According to PBEsol+D3, ZnGeN2 (R-3m) (-3.6% biaxial strain in the (0001) plane, other dimensions held) has a calculated smallest direct gap of 1.389 eV. In experiments on unstrained ZnGeN2 (orthorhombic, Pna21), the band gap is 3.3 eV. At the PW91 level, ZrSiC2 (P3m1) (uniaxial strain ∥ [11-20]: +2.4%) shows a calculated smallest direct gap of 1.024 eV. At the LDA (VWN) level, KMgP (P4/nmm) shows a calculated smallest direct gap of 1.651 eV. At the WC level, beta-cristobalite silicon(IV) oxide (I-42d) shows a calculated smallest direct gap of 5.931 eV. Experiment gives SiO2 (P42/mnm) an optical gap of 8.75 eV (single crystal, 290 K, optical absorption threshold). According to DFT (PBE), NaBiSe2 (R-3m) (constrained to the NaInSe2 lattice) has a calculated smallest direct gap of 1.409 eV. According to GW (G0W0 from PBE), InGa3P4 (P-4m2) has a calculated smallest direct gap of 1.991 eV. According to HSE06@PBE, YAlN2 (P3m1) (+2% biaxial strain in the (0001) plane, other dimensions held) has a calculated smallest direct gap of 3.233 eV. At the HSE06@PBE level, HfSiC2 (P3m1) (biaxial ε∥ = +0.8%, (0001) plane) shows a calculated smallest direct gap of 2.293 eV. At the HSE06 hybrid DFT level, potassium hydride (Fm-3m) shows a calculated smallest direct gap of 4.539 eV. At the PBE0 level, Ga3P2As (P3m1) shows a calculated smallest direct gap of 2.777 eV. According to HSE06@PBE, NaCl-type calcium monoselenide (biaxial ε∥ = +2%, (001) plane) has a calculated smallest direct gap of 4.111 eV. In the lab, unstrained CaSe (Fm-3m) shows a smallest direct gap of 4.9 eV. According to rev-vdW-DF2, ScAgO2 (P63/mmc) has a calculated smallest direct gap of 2.810 eV. At the GW (G0W0 from PBE) level, GaBAs2 (P-4m2) shows a calculated smallest direct gap of 1.232 eV. According to HSE06@PBE, InGaN2 (P3m1) (biaxial ε∥ = -2%, (0001) plane) has a calculated smallest direct gap of 1.368 eV. In experiments on In0.5Ga0.5N (alloy, wurtzite, P63mc), the band gap is 1.75 eV (film, 295 K, optical absorption). At the PBE0@PBE level, MgCdS2 (P3m1) (uniaxial strain ∥ [0001]: +1.5%) shows a calculated smallest direct gap of 3.637 eV. According to DFT (PBEsol), antifluorite dilithium selenide (biaxial ε∥ = +1.5%, (001) plane) has a calculated smallest direct gap of 3.214 eV. At the GW (G0W0 from PBE) level, NaLi2Sb (Fm-3m) shows a calculated smallest direct gap of 2.658 eV. According to PBEsol+D3(BJ), Zn3S2Se (I-4m2) has a calculated smallest direct gap of 1.696 eV. According to HSE06@PBE, NaNCO (R3m) (+2% biaxial strain in the (0001) plane) has a calculated smallest direct gap of 6.102 eV. At the PBE+SOC level, caesium auride (Pm-3m) (biaxial ε∥ = +2.4%, (110) plane) shows a calculated smallest direct gap of 1.045 eV. According to GW (G0W0 from PBE), zinc monoxide (biaxial ε∥ = +1%, (0001) plane) has a calculated smallest direct gap of 1.857 eV. Experiment gives unstrained ZnO (wurtzite, P63mc) a band gap of 3.37 eV (bulk). At the GW (G0W0 from LDA) level, c-boron nitride shows a calculated smallest direct gap of 10.94 eV. As measured, BN (hexagonal layered, P63/mmc) has a smallest direct gap of 6.36 eV (film, 300 K, photocurrent excitation spectroscopy). According to DFT (PBEsol), antiperovskite Sr3NBi has a calculated smallest direct gap of 0.172 eV. As measured, it has a band gap of 0.89 eV (powder, diffuse reflectance). According to DFT (PBEsol), cristobalite-type boron arsenate (I-4) has a calculated smallest direct gap of 4.805 eV. At the HSE06 hybrid DFT level, half-Heusler LiCdAs (F-43m) shows a calculated smallest direct gap of 0.802 eV. At the r2SCAN meta-GGA level, Zn2SiO4 (Fd-3m) shows a calculated smallest direct gap of 3.317 eV. As measured, Zn2SiO4 (willemite, R-3) has a band gap of 5.4 eV. According to HSE06@PBE, antifluorite dilithium oxide (biaxial ε∥ = -1.2%, (111) plane) has a calculated smallest direct gap of 7.211 eV. According to GLLB-SC, BeZn2S3 (P3m1) (biaxial ε∥ = +3%, (10-10) plane) has a calculated smallest direct gap of 4.054 eV. According to GW (G0W0 from PBE), B1 barium monosulfide (biaxial ε∥ = -0.5%, (001) plane) has a calculated smallest direct gap of 3.675 eV. In experiments on unstrained BaS (NaCl type, Fm-3m), the smallest direct gap is 3.94 eV (single crystal, 2 K, direct gap at X point). At the B3LYP level, α-germanium(II) telluride (R3m) (biaxial ε∥ = -1%, (0001) plane) shows a calculated smallest direct gap of 1.627 eV. At the HSE06@PBE level, ZnSiN2 (R-3m) shows a calculated smallest direct gap of 4.295 eV. At the PBE0@PBE level, rhombohedral perovskite lanthanum aluminium oxide shows a calculated smallest direct gap of 6.687 eV. Measurements on it find a band gap of 5.6 eV (single crystal, optical measurement).